Calculated properties

HSE06+D3(BJ) run on GeP (#160), freestanding sheet, 2 layers (remark: doubtful) finished: conduction band minimum below the vacuum level = 4.3 eV
r2SCAN run on Hf3NbMn8 (#156), molybdenum dopant on a hafnium site (next to 1 Hf, 12 Mn and 3 Nb), 1 in 9 (remark: doubtful) finished: density of states N(E) averaged over approximately E_F ± 0.4 eV = 0.843 states/eV per atom, degree of spin polarisation around E_F = 3.25 %, net spin magnetisation per cell = 26.28 μB, maximum site-projected spin moment = 3.093 μB
MACE-MPA-0 (machine-learned potential) run on Sc6N5 (#12), neutral nitrogen vacancy (site 3 of 3), 33-atom cell, Sc-rich finished: E_form = 0.2 eV
N12 run on K2NaIrCl6 (#87), neutral potassium vacancy, 30-atom cell finished: net spin magnetisation per cell = 1 μB, maximum site-projected spin moment = 0.274 μB
SCAN run on Rb3KNa2Li2Te4 (#42) (remark: doubtful: it includes the strain energy of another functional's geometry) finished: formation energy per atom = -1.2 eV atom⁻¹
r2SCAN run on In2Ga2N3As (P3m1), (11-20) surface, 5.3 Å film finished: average nearest-neighbor distance = 2.006 Å, vertical distance between the film's topmost and bottommost nuclei = 4.646 Å, smallest interatomic separation = 1.835 Å
r2SCAN run on Fe5CoNi4 (#83), (101) facet, 8.9 Å film finished: calculated energy band gap = 0.0 eV
r2SCAN run on YCuBC (#129), (100) facet, 8.9 Å film finished: density of states N(E) averaged over approximately E_F ± 0.2 eV = 0.345 states/eV per atom
HSE12 run on TeSe2, neutral tellurium vacancy in a sheet, 36-atom cell (remark: doubtful: the run may have ended in a false, metastable or unconverged electronic or spin state) finished: conduction band minimum below the vacuum level = 6.0 eV
rVV10 run on CaCdI4 (#12), selenium dopant on an iodine site (next to 1 Ca and 2 Cd), 1 in 24 finished: substitution energy E_sub = 2.0 eV
HSE06 run on Sr2MgAu3Al4 (#115), neutral aluminum vacancy (site 2 of 3), 30-atom cell finished: density of states N(E) averaged over approximately E_F ± 0.4 eV = 0.432 states/eV per atom
HSE03 run on AgCd2AlS4 (I-42m), (100) surface, 11.5 Å film (remark: doubtful: it includes the strain energy of another functional's geometry) finished: surface energy = 0.6 J m⁻²
PBEsol+DMFT run on CrPt5, (010)-cut slab, about 12 Å thick finished: largest screened d-shell local moment in the paramagnetic phase = 3.120 μB, largest instantaneous d-shell magnetic moment = 3.449 μB
r2SCAN run on La3Y2Au3 (#71), (001) facet, 10.9 Å film finished: work function = 2.9 eV
PBEsol run on Rh2Sn (Pnma), (110) surface, 10.0 Å film finished: work function = 4.6 eV
r2SCAN run on Ti2Al (#62), (010) facet, 9.0 Å film finished: density of states N(E) averaged over approximately E_F ± 0.2 eV = 1.148 states/eV per atom
r2SCAN+SOC run on Ag2GaGeTe4 (#82), neutral germanium-on-silver antisite (site 1 of 2), 32-atom cell, from the pure elements (remark: doubtful: it includes the strain energy of another functional's geometry) finished: E_form = 1.4 eV
optPBE-vdW run on W3VS5Se3 (#6), neutral tungsten vacancy (site 3 of 3), 24-atom cell, from the pure elements (remark: doubtful: it includes the strain energy of another functional's geometry) finished: E_form = 4.9 eV
PET-OMat-S (machine-learned potential) run on Cu3Au-type VPt3, aluminum dopant on a platinum site, 1 in 24 finished: substitution energy E_sub = -0.9 eV
LDA run on Zr3AlC2 MAX phase (#194) finished: density of states N(E) averaged over approximately E_F ± 0.4 eV = 0.330 states/eV per atom
PET-MAD-S 1.6 (machine-learned potential) run on NbCu2Zn3 (#123), lithium dopant on a zinc site (14-fold site), 1 in 12 finished: substitution energy E_sub = 0.1 eV
PET-OMat-S (machine-learned potential) run on CuInSn (#166) finished: bulk modulus K = 56 GPa
HSE06 run on Ga3Al2N2Sb3 (#8), (010) facet, 5.7 Å film (remark: doubtful: it includes the strain energy of another functional's geometry) finished: surface energy = 0.2 J m⁻²
HSE06 run on AuAlS2 (#166), neutral sulfur vacancy, 64-atom cell finished: calculated widest gap in the density of states around E_F = 2.502 eV, calculated HOMO-LUMO energy gap ΔE_HL = 2.502 eV
LDA run on chalcopyrite AgInTe2, lead dopant on an indium site, 1 in 8 (remark: doubtful: it includes the strain energy of another functional's geometry) finished: substitution energy E_sub = 0.9 eV
rev-vdW-DF2 run on TaAu2Cu (#99), (110) facet, 10.1 Å film finished: work function = 4.9 eV
HISS run on BaPb2F5I (P4/nmm), (100) surface, 12.0 Å film finished: calculated direct gap E_g,dir = 4.495 eV
r2SCAN run on SrLa2RuO6 (#148), neutral strontium-on-lanthanum antisite, 30-atom cell finished: net spin magnetisation per cell = 7 μB, maximum site-projected spin moment = 1.751 μB
MACE-MPA-0 (machine-learned potential) run on CsIO3 (#31) finished: volume = 22 Å³ per atom; vs experiment: CsIO3 (R3m): volume = 20.37 Å³/atom (296 K, diffraction)
HSE06 run on Hf3TiC2N2 (P4/mmm), neutral C-on-N antisite, 32-atom cell, from the pure elements (remark: doubtful: it includes the strain energy of another functional's geometry) finished: E_form = 1.3 eV
PBEsol run on AlIn3P4 (#64) finished: volume = 20 Å³ per atom
HSE06 run on CaAu3Zn3, (0001)-cut slab, about 10 Å thick (on the ordered crystal's own axes), with Ba for the outermost Ca finished: calculated energy band gap = 0.0 eV